Task: estimate the r²SCAN0 result for cubic BaF2 in Fm-3m.
Answer: calculated band gap 9.90 eV
Experiment gives BaF2 (Fm-3m) a band gap of 10.6 eV (probably a direct gap, at 298 K, by two-photon absorption).

Q: What does GGA-PBEsol give for AlGaN2 in R3m (at 3 GPa)?
A: The calculated band gap is 2.77 eV.

Task: estimate the GW (G0W0 from PBE) result for antifluorite Li2Se in Fm-3m (+2% uniaxial strain along [111]).
Answer: calculated band gap 4.38 eV

Task: estimate the GW (G0W0 from PBEsol) result for antifluorite Na2Se.
Answer: calculated band gap 3.64 eV

Task: estimate the PBE0 result for NiTiGe half-Heusler (at 3 GPa).
Answer: calculated band gap 1.57 eV

Task: estimate the WC result for K2Te in Fm-3m (+2% uniaxial strain along [001]).
Answer: calculated band gap 2.27 eV

Task: estimate the GGA-PBEsol result for B1 BaS (+1.5% biaxial strain in the (111) plane).
Answer: calculated band gap 1.96 eV
Experimentally, unstrained BaS (NaCl structure, Fm-3m) has a band gap of 3.81 eV (2 K, indirect, X-Gamma).

Task: estimate the rSCAN result for marcasite-type FeSe2 in Pnnm.
Answer: calculated band gap 0.78 eV
In the lab, it shows a band gap of 0.9 eV.